First-principles data

Q: What does r²SCAN give for KNa2GaO3 in Pnma, no. 62?
A: The volume is 14 Å³/atom.

When Tb4Sb3 (I-43d) is measured, the volume is 27.44 Å³/atom (diffraction).
Q: What does r²SCAN give for Tb4Sb3 in I-43d, no. 220?
A: The volume is 28 Å³/atom.

Q: What does r2SCAN+rVV10 give for TlZnS2 in P-3m1, no. 164?
A: The volume is 22 Å³/atom.

Task: estimate the r2SCAN+rVV10 result for Zn2(NH2)F3 in P21/m, no. 11.
Answer: volume 11 Å³/atom

Q: What does r²SCAN give for Li2In3 in P4/mmm?
A: The volume is 21 Å³/atom.

Task: estimate the r²SCAN result for TiAl4C4 in I4/m, no. 87.
Answer: volume 12 Å³/atom

Q: What does GGA-PBEsol give for Rh2H3 in P-4m2?
A: The volume is 7 Å³/atom.

Q: What does r²SCAN give for MgPd2Al in Fm-3m?
A: The volume is 15 Å³/atom.

When Li2O (Fm-3m) is measured, the volume is 8.26 Å³/atom (diffraction).
Q: What does r²SCAN give for lithium oxide in P63mc, no. 186?
A: The volume is 8 Å³/atom.

Q: What does r²SCAN give for LiLaBeSi in R3m, no. 160?
A: The volume is 19 Å³/atom.

Task: estimate the r²SCAN result for scandium tantalate in Cmmm, no. 65.
Answer: volume 12 Å³/atom

Task: estimate the r²SCAN result for Li2MgPdO3 in Pmmm, no. 47.
Answer: volume 10 Å³/atom

Q: What does r2SCAN+rVV10 give for Tl2I3Br in I4mm, no. 107?
A: The volume is 40 Å³/atom.

Experiment gives KOH (P21/c) a volume of 14.04 Å³/atom (diffraction).
Q: What does r²SCAN give for potassium hydroxide in P21/c, no. 14?
A: The volume is 14 Å³/atom.

Task: estimate the DFT-LDA result for Ga4Al6Sn in Immm.
Answer: volume 17 Å³/atom

Task: estimate the GGA-PBEsol result for Ir2AlGe2 in P-3m1, no. 164.
Answer: volume 16 Å³/atom

Task: estimate the r²SCAN result for BaBeTiO4 in P3, no. 143.
Answer: volume 14 Å³/atom

Q: What does r²SCAN give for Li5AuN2 in P6/mmm?
A: The volume is 11 Å³/atom.

Q: What does r2SCAN+rVV10 give for Pt2Ga3Al in Pn-3m, no. 224?
A: The volume is 17 Å³/atom.

Task: estimate the DFT-LDA result for LiThCuP2 in Pnma.
Answer: volume 17 Å³/atom

Q: What does GGA-PBE give for PaPtP in P-6m2, no. 187?
A: The volume is 19 Å³/atom.

Task: estimate the r²SCAN result for CaZn2N2 in P-3m1, no. 164.
Answer: volume 12 Å³/atom

Q: What does r²SCAN give for La2Cu2Cd in P4/mbm?
A: The volume is 24 Å³/atom.

Task: estimate the r2SCAN+rVV10 result for K2Hg2I in P63/mmc, no. 194.
Answer: volume 37 Å³/atom